DFT results

Task: estimate the r2SCAN+SOC result for SrAuPdSi2 (I-4m2).
Answer: density of states within about 0.2 eV of the Fermi energy 0.420 states/eV per atom

Q: What does r²SCAN give for MgCd<sub>2</sub>Hg<sub>2</sub>Se<sub>5</sub> (I-4m2, No. 119) (uniaxially strained by -3.6% along [110], zero transverse strain)?
A: The energy difference ΔE with respect to the unstrained lattice is 7.354 meV atom⁻¹ and the uniaxial tensile stress (negative in compression) is -2.320 GPa.

Q: What does MS2 give for ZnAl2Se4 (I-42m) (remark: doubtful: it includes the strain energy of another functional's geometry)?
A: The total energy with respect to the P-42m structure is -0.76 meV atom⁻¹.

Q: What does AM05 give for CsLi<sub>2</sub>F<sub>3</sub> (I4/mmm, No. 139)?
A: The formation enthalpy is -2.99 eV per atom.

Q: What does GFN1-xTB (tight binding) give for ordered W<sub>0.25</sub>Mo<sub>0.75</sub>Se<sub>2</sub> (P-6m2, No. 187) (uniaxially strained by -0.75% along [11-20]) (remark: doubtful: it relaxed to a cell whose proportions differ from the given one's by over 8%)?
A: The volume is 19.6 Å3/atom.

Q: What does HSE give for NaMnCl<sub>3</sub> (R-3, No. 148) (+3% (11-20) biaxial strain, out-of-plane dimension fixed)?
A: The magnetic moment is 1.00 μB per atom.

Task: estimate the HSE result for BaPtSe6 (P-1).
Answer: electron effective mass 0.48 mₑ

Q: What does vdW-DF-cx give for Cd<sub>6</sub>MgTe<sub>7</sub> (R3m, No. 160) (remark: doubtful: it includes the strain energy of another functional's geometry)?
A: The formation enthalpy is -0.40 eV per atom.

Q: What does GGA-PBEsol give for ZnCdAs<sub>2</sub>O<sub>7</sub> (Cc, No. 9)?
A: The formation enthalpy is -1.31 eV per atom.

Task: estimate the MACE-MPA-0 (machine-learned potential) result for Ba<sub>2</sub>Pd<sub>3</sub> (Immm, No. 71).
Answer: lowest ω<sub>opt</sub>(Γ) (< 0 if imaginary) 59.95 cm-1

Q: What does GGA-PBEsol give for Mg2CdO3 (C2/c)?
A: The formation enthalpy is -2.14 eV per atom.

Task: estimate the MACE-MPA-0 (machine-learned potential) result for Hf<sub>4</sub>Mo (I4/m, No. 87).
Answer: formation enthalpy -0.02 eV per atom

Q: What does rVV10 give for Sn<sub>4</sub>GeS<sub>4</sub>Se<sub>6</sub> (P3m1, No. 156)?
A: The volume is 24.9 Å3/atom.

Q: What does HSE give for RuRh<sub>2</sub>Al<sub>3</sub> (P4/mmm, No. 123)?
A: The calculated bandgap energy is 0.00 eV.

Q: What does PBEsol on HSE06 bands + SOC give for B<sub>2</sub>NP (P3m1, No. 156) (biaxial ε<sub>∥</sub> = +3%, (11-20) plane)?
A: The electron mobility (directional average, 300 K) is 107.6 cm²/Vs, the 300 K electron mobility averaged within the strain plane is 110.8 cm²/Vs, the directionally averaged hole mobility at room temperature is 239.5 cm²/Vs, the hole mobility at room temperature averaged over directions in the strained plane is 133.1 cm²/Vs and the hole mobility perpendicular to the strained plane at room temperature is 452.2 cm²/Vs.

Q: What does GGA-PBEsol give for Mg2ScZn (P4mm)?
A: The formation enthalpy is -0.13 eV per atom.

Q: What does r2SCAN+rVV10 give for MgCd<sub>2</sub>Zn<sub>2</sub>O<sub>5</sub> (R3m, No. 160) (biaxial ε<sub>∥</sub> = +2%, (10-10) plane)?
A: The volume is 13.5 Å3/atom.

Q: What does MVS give for PSCl (P3m1)?
A: The electron effective mass is 1.08 mₑ.

Q: What does EV93 give for Cs<sub>5</sub>CuSb<sub>2</sub> (R-3m, No. 166)?
A: The electron effective mass is 0.52 mₑ.

Q: What does HSE give for YScZnAg (P4mm, No. 99)?
A: The calculated bandgap energy is 0.00 eV.

Task: estimate the r²SCAN result for BaSrNb<sub>4</sub>O<sub>12</sub> (P2/m, No. 10).
Answer: formation enthalpy -3.11 eV per atom

Q: What does PET-MAD-S 1.6 (machine-learned potential) give for Sn<sub>3</sub>Cd<sub>2</sub>HgTe<sub>6</sub> (P3m1, No. 156)?
A: The formation enthalpy is -0.24 eV per atom.

Task: estimate the GGA-PBEsol result for AuRhTe<sub>2</sub> (R-3m, No. 166).
Answer: volume 26.4 Å3/atom

Task: estimate the HLE17 result for Ga<sub>5</sub>As<sub>3</sub>Se<sub>3</sub> (Pmm2, No. 25).
Answer: electron effective mass 0.11 mₑ

Q: What does r²SCAN give for Ta<sub>3</sub>NbW<sub>2</sub>Mo<sub>2</sub> (Pmm2, No. 25)?
A: The density of states within about 0.2 eV of the Fermi energy is 0.690 states/eV per atom.

Q: What does r²SCAN give for YLaNi<sub>4</sub>Ga<sub>2</sub> (P-6m2, No. 187)?
A: The formation enthalpy is -0.53 eV per atom.

Task: estimate the vdW-DF result for La3InCu4O8 (R-3m).
Answer: calculated bandgap energy 1.73 eV

Task: estimate the r2SCAN+D3(BJ)-ATM result for Cs<sub>2</sub>BiOF<sub>5</sub> (I4mm, No. 107) (remark: without LO-TO splitting).
Answer: highest optical phonon frequency at Γ 688 cm-1

Q: What does r²SCAN give for Sc<sub>3</sub>GaAlN<sub>5</sub> (R3m, No. 160) (uniaxially strained by -3% along [0001]) (remark: without LO-TO splitting)?
A: The highest optical phonon frequency at Γ is 800 cm-1.

When BAs (F-43m) is measured, the volume is 13.63 Å³/atom (diffraction).
Task: estimate the PBEsol0 result for cubic BAs.
Answer: volume 13.4 Å3/atom

Task: estimate the GGA-PBEsol result for Li2HfI6 (R-3).
Answer: direction-averaged hole mass m<sub>h</sub> (harmonic mean) 0.655 mₑ

Q: What does r²SCAN give for NiCu<sub>3</sub>Al<sub>2</sub> (P-3m1, No. 164)?
A: The density of states within about 0.2 eV of the Fermi energy is 0.490 states/eV per atom.